Simulation summary

Formula	Symmetry	Case	Method	Remark	Result	measured
In2AlSb3	I-4m2	-	r2SCAN	-	calculated lowest direct bandgap 0.609 eV	-
HfNb2N3	I4/mmm	-	PET-MAD-S 1.6 (machine-learned potential)	-	V/N 11.2 Å³ per atom	-
beta-tridymite SiO2	-	ε_[11-20] = +1.2%, uniaxial	PBEsol	doubtful	hole effective mass (harmonic mean over directions) 1.628 m0	-
HfNiGe	F-43m	constrained to the HfNiSn lattice	PBEsol	-	total magnetic moment per atom 0.00 Bohr magnetons per atom	-
SnGe	P63/mmc	-	r2SCAN	-	electronic DOS in a window of about ±0.2 eV centered on the Fermi energy 0.485 states/eV per atom; mean magnitude of the group velocity on the Fermi surface 10.44 10⁵ m/s; energy difference ΔE with respect to the P3m1 phase 199.3 meV per atom	-
In3Ga2P4As	R3m	at 8 GPa	PBE+D3	-	V/N 22.4 Å³ per atom	-
face-centered cubic Ni	-	-	LDA	-	C12 212.7 GPa; C44 157.4 GPa; highest spin magnetic moment among all atomic sites 0.612 Bohr magnetons; isotropic Poisson ratio (VRH) 0.307; polycrystalline longitudinal sound velocity 6.534 km s⁻¹; aggregate shear-wave velocity VS 3.445 km s⁻¹	C12 150 GPa (fcc, single crystal), C44 118.5 GPa (298 K), ordered moment 0.62 μB (for Ni, neutron scattering), Poisson's ratio 0.31 (fcc, 298 K), longitudinal speed of sound 5700 m/s (293 K), transverse speed of sound 2960 m/s (from measured elastic properties)
GeSn2N4	Pm	-	PET-OMat-S (machine-learned potential)	-	formation energy 0.18 eV atom⁻¹	-
CdSiSb2	P4/mmm	constrained to the CuSiSb2 lattice	PBE	-	electronic DOS in a window of about ±0.2 eV centered on the Fermi energy 0.453 states/eV per atom	-
Ti2Ga	P63/mmc	at 5 GPa	LDA	-	ΔV/V0 -3.270 %	-
HfZrO4	P-4m2	at 3 GPa	PBEsol	-	a-axis length 3.553 Å; c-axis length 5.123 Å; theoretical density 8.570 g/cc; mean distance to the closest neighbouring atom 2.061 Å; distance from oxygen to the closest atom in its first coordination shell 2.056 Å; d_max from O to its first coordination shell 2.066 Å	-
MgSnAs2	R3m	ε_[11-20] = -1.5%, uniaxial	PBE	doubtful	electronic DOS in a window of about ±0.2 eV centered on the Fermi energy 0.074 states/eV per atom	-
KNbO3	Pm-3m	-2.25% biaxial (110) strain at constant perpendicular cell length	HSE06@PBE	-	calculated band gap 3.40 eV	-
hcp Cu	P63/mmc	+1.2% biaxial strain in the (11-20) plane	ADP (force field)	-	lowest zone-center optical phonon frequency (negative if imaginary) 102.6 1/cm	-
sphalerite ZnSe	-	-	Stillinger-Weber (force field)	-	polycrystalline longitudinal sound velocity 4.324 km s⁻¹; aggregate shear-wave velocity VS 2.261 km s⁻¹; θD from the mean sound velocity 265.7 K	longitudinal speed of sound 4.27 km/s (298 K), transverse speed of sound 2.46 km/s, Debye temperature 270 K (cubic, single crystal)
MoS2	-	atomically thin sheet, +0.5% in-plane biaxial strain	PBEsol	-	mean distance to the closest neighbouring atom 2.399 Å; vertical height h between the lowest and highest atoms 3.444 Å; distance from sulfur to the closest atom in its first coordination shell 2.371 Å; d_max from S to its first coordination shell 2.493 Å	-
SrCaF4	P4/mmm	-	WC	-	V/N 14.6 Å³ per atom	-
BiSbTe3	-	sheet	PBE	-	electron affinity χ 4.45 eV	-
WMoS2Se2	P-6m2	ε_[1-100] = +1.5%, uniaxial	PBE0	-	calculated band gap 1.95 eV	WMoS2Se2 (alloy, P63/mmc): optical gap 1.74 eV (nanostructure, UV-Vis absorbance)
Ru5Co4Ni	P4/mmm	on the lattice of Fe5Co4Ni	PBEsol	-	mean distance to the closest neighbouring atom 2.423 Å; average Ru-site bond length (8 nearest neighbors) 2.425 Å	-
ScInTe3	P3m1	-	LDA	doubtful: the gap is so narrow that the bands may be inverted	hole effective mass (harmonic mean over directions) 0.603 m0	-
Mo2SeTe3	P3m1	+1% uniaxial strain along [0001]	HSE06@PBE	-	calculated band gap 1.06 eV	-
Pd3Zn3Al2	Pmm2	at 3 GPa	LDA	-	density of states at the Fermi level 0.290 states/eV per atom	-
OsSnSe	Pmn21	-	HSE06@PBE	-	calculated band gap 1.10 eV	-